Simulation summary

[MACE-MPA-0 (machine-learned potential)] La2AgSi [Pmmm] (remark: doubtful: it relaxed to a cell whose proportions differ from the given one's by over 8%): energy of formation = -0.4 eV per atom
[MACE-MPA-0 (machine-learned potential)] monoclinic Ag₂PbO₂ [C2/c]: energy of formation = -0.7 eV per atom
[HSE] rhombohedral HfHgS₂ [R-3m] (remark: doubtful: it includes the strain energy of another functional's geometry): energy of formation = -1.3 eV per atom
[HSE] orthorhombic Y₂Ni₄Ge₂SbAs [Amm2]: energy of formation = -0.8 eV per atom
[GGA-PBEsol] Li3Sb [Fm-3m]: energy of formation = -0.6 eV per atom
[SOGGA] hexagonal WS₂O [P6/mmm]: energy of formation = -0.7 eV per atom
[GGA-PBEsol] tetragonal Cu₂STe [P-4m2]: energy of formation = -0.1 eV per atom
[r2SCAN+D3(BJ)-ATM] CdGa4P4S [R3m] (remark: doubtful: it includes the strain energy of another functional's geometry): energy of formation = -0.6 eV per atom
[r²SCAN] tetragonal K₂TlPO₄ [I-42m]: energy of formation = -2.1 eV per atom
[PET-OMat-S (machine-learned potential)] trigonal ScInPbCl₆ [P312]: energy of formation = -1.7 eV per atom
[MACE-MPA-0 (machine-learned potential)] rhombohedral Au₃C [R-3m]: energy of formation = 0.8 eV per atom
[PET-MAD-S 1.6+D3(BJ) (machine-learned potential)] rhombohedral KAg₂RhF₆ [R-3]: energy of formation = -1.8 eV per atom
[GGA-PBEsol] cubic MgCaScIn [F-43m]: energy of formation = -0.3 eV per atom
[HSE] monoclinic PbSbO₂F [P2₁/m]: energy of formation = -1.6 eV per atom
[SCAN] half-Heusler LuNiSb [F-43m] (remark: doubtful: it includes the strain energy of another functional's geometry): energy of formation = -1.0 eV per atom
[PET-OMat-S (machine-learned potential)] monoclinic Rb₂KInBr₄ [P2/m]: energy of formation = -1.6 eV per atom
[GGA-PBEsol] SrSn2 [Pnma]: energy of formation = -0.5 eV per atom
[MS2] A15 Nb₃Sn [Pm-3n] (remark: doubtful: it includes the strain energy of another functional's geometry): energy of formation = -0.3 eV per atom [experiment: NbSn0.3333 (alloy, Pm-3n): formation enthalpy -21.59 kJ/mol (298 K, Knudsen effusion mass spectrometry at high temperature)]
[MACE-MPA-0+D3(BJ) (machine-learned potential)] rhombohedral In₂Ga₅N₇ [R3m]: energy of formation = -0.4 eV per atom
[GGA-PBEsol] rhombohedral Al₄P₃As [R-3m]: energy of formation = -0.3 eV per atom
[r²SCAN] rhombohedral SrZnO₂ [R-3m]: energy of formation = -2.2 eV per atom
[WC] hexagonal V₄ZnAlC₂ [P-6m2] (remark: doubtful: it includes the strain energy of another functional's geometry): energy of formation = -0.5 eV per atom
[r2SCAN+rVV10] monoclinic HfZrSnS₆ [Cm]: energy of formation = -1.4 eV per atom
[HSE] cubic W₃Ru [Pm-3m] (remark: doubtful: it includes the strain energy of another functional's geometry): energy of formation = 0.4 eV per atom